DFT results

LDA (VWN) predicts that hexagonal PdSmCd (space group P6̄2m) has a magnetic moment of 1.97 μB/atom.

DFT (PBEsol) predicts that monoclinic V₂MnCoO₇ (space group C2) (+3% uniaxial strain along [010]) has a magnetic moment of 0.72 μB/atom.

DFT-LDA gives tetragonal Cu₂AgCo (space group P4/mmm) a magnetic moment of 0.37 μB/atom.

As measured, IrCaO3 (Cmcm) at ambient pressure has a saturation moment per atom of 0.008 μB (polycrystal, 5 K, SQUID magnetometry). DFT (PBEsol) gives orthorhombic IrCaO₃ (space group Cmcm) (at 4 GPa) (remark: doubtful) a magnetic moment of 0.11 μB/atom.

PW91 gives MnZn (space group Pm-3m) (remark: not the ground state) a magnetic moment of 0.00 μB/atom.

DFT-LDA predicts that tetragonal VTiO₄ (space group I4̄m2) (started as Imm2) has a magnetic moment of 0.14 μB/atom.

DFT-LDA gives rhombohedral Ir₃Ti₂Li₃B (space group R3m) a magnetic moment of 0.00 μB/atom.

PBE+U predicts that rhombohedral Cr₃LiCs₂F₁₂ (space group R3̄m) has a magnetic moment of 0.50 μB/atom.

DFT (PBEsol) gives Fe5CoSe6 (space group P-3m1) a magnetic moment of 1.06 μB/atom.

LAK predicts that cubic FeTiSr₂O₆ (space group Fm3̄m) (on the lattice of Sr2HfFeO6) has a magnetic moment of 0.40 μB/atom.

DFT (PBE) predicts that Pt2NiCu3 (space group P-3m1) (+1% biaxial strain in the (0001) plane) has a magnetic moment of 0.15 μB/atom.

DFT (PBE) gives rhombohedral Al₁₅VLa₄ (space group R3̄m) a magnetic moment of 0.08 μB/atom.

DFT (PBEsol) gives rhombohedral Al₄Co (space group R3̄m) a magnetic moment of 0.12 μB/atom.

r2SCAN meta-GGA predicts that tetragonal FeRuNb₂ (space group P4/mmm) has a magnetic moment of 0.40 μB/atom.

Experimentally, CrO2 (P42/mnm) has a saturation moment per atom of 0.677 μB (extrapolated to 0 K). DFT (PBE) gives CrO2 (space group P42nm) (remark: not the ground state) a magnetic moment of 0.00 μB/atom.

DFT (PBE) gives CrCo4Si2 (space group Pnma) a magnetic moment of 0.00 μB/atom.

DFT (PBE) predicts that orthorhombic CoSi (space group Pnma) has a magnetic moment of 0.14 μB/atom.

r2SCAN meta-GGA gives Eu3In2O5F2 (space group I4/mmm) (on the lattice of Ba3In2O5F2) a magnetic moment of 1.73 μB/atom.

r2SCAN meta-GGA predicts that perovskite CrYO₃ has a magnetic moment of 0.00 μB/atom.

revPBE gives Sc2Mn2N3Cl3 (space group P-6m2) a magnetic moment of 0.69 μB/atom.

DFT (PBE) gives WFeBa₂O₆ double perovskite (space group Fm3̄m) (-1% biaxial strain in the (001) plane) a magnetic moment of 0.40 μB/atom.

vdW-DF-cx gives tetragonal SbMnO₃ (space group I4mm) a magnetic moment of 0.00 μB/atom.

DFT (PBE) gives monoclinic Ni₆CoMn (space group C2/m) (+1% biaxial strain in the (001) plane, other dimensions held) a magnetic moment of 1.10 μB/atom.

Experimentally, MnSe2 (P-3m1) has a saturation moment per atom of 1.3 μB (monolayer, film, approximate, MBE-grown on GaSe-seeded GaAs). HSE06 hybrid DFT predicts that MnSe2 (space group Fd-3m) has a magnetic moment of 1.00 μB/atom.